DFT results

bcc Ta, +1% biaxial strain in the (001) plane; DFT-PBEsol; average volume per atom 17.8 Å^3/atom; vs measured: unstrained Ta (Im-3m): volume = 18.01 Å³/atom (diffraction)
NiIn2 (I4/mcm); DFT-r2SCAN; average volume per atom 18.6 Å^3/atom
trigonal SrMg$_2$Sb$_2$ (P$\bar{3}$m1, No. 164); DFT (LDA); average volume per atom 28.5 Å^3/atom; vs measured: volume = 29.96 Å³/atom (diffraction)
cubic RuCu$_2$Al (Fm$\bar{3}$m, No. 225); DFT-r2SCAN; average volume per atom 12.6 Å^3/atom